Simulation summary

| Crystal | Space group | Case | Method | Result | expt. |
|---|---|---|---|---|---|
| SnF₂ (stannous fluoride) | P4₁2₁2, no. 92 | - | DFT (PBE) | lattice constant a 5.267 angstrom; lattice parameter c 8.461 angstrom; crystal density 4.434 g cm⁻³; mean NN distance 2.139 angstrom; shortest nearest-neighbor distance 2.139 angstrom | SnF2 (monoclinic, C2/c): density 4.87 g/cm³ (293 K) |
| Al₂Ge₂O₇ | C2/c, no. 15 | - | DFT (PBEsol) | lattice constant a 7.187 angstrom; cell parameter along the b axis 7.769 angstrom; lattice parameter c 9.741 angstrom; crystal density 4.060 g cm⁻³; mean NN distance 1.747 angstrom; lattice parameter β (conventional cell) 110.6 degrees | a = 7.132, b = 7.741, c = 9.702 Å (diffraction structure refinement, on the paper's own axes) |
| LiHgP | R3m, no. 160 | ε_biaxial = +3%, strain plane (111) | DFT (PBE) | lattice constant a 4.486 angstrom; lattice parameter c 10.49 angstrom | - |
| GeSi₂N₄ | Cc, no. 9 | - | DFT (PBEsol) | lattice constant a 6.561 angstrom; cell parameter along the b axis 9.359 angstrom; lattice parameter c 5.705 angstrom | - |
| Ti₅AlSiC₃ | R3m, no. 160 | - | DFT (PBEsol) | lattice constant a 3.041 angstrom; lattice parameter c 46.82 angstrom | - |
| Ge₂Sb₂Te₅ (GST) | Cm, no. 8 | - | DFT (PBE) | lattice constant a 13.75 angstrom; cell parameter along the b axis 5.997 angstrom; lattice parameter c 9.744 angstrom; crystal density 5.827 g cm⁻³; mean NN distance 2.862 angstrom; average nearest-neighbor distance around Sb (CN = 6) 3.111 angstrom | Ge2Sb2Te5 (trigonal, P-3m1): density 6.441 g/cm³ (X-ray density) |
| Ga₃AlPAs₃ | Pm, no. 6 | - | DFT (PBEsol) | lattice constant a 5.598 angstrom; cell parameter along the b axis 3.970 angstrom; lattice parameter c 7.944 angstrom | - |
| ordered NiGe₀.₂₅Si₀.₇₅ | Amm2, no. 38 | Al-for-Si substitution (6-fold site), Al doping level: 8.33% | DFT (r2SCAN) | lattice constant a 3.300 angstrom; cell parameter along the b axis 6.062 angstrom; lattice parameter c 9.426 angstrom; average nearest-neighbor distance at the 6-coordinate dopant site 2.419 angstrom; lattice volume change on a per-atom basis 0.113 % | - |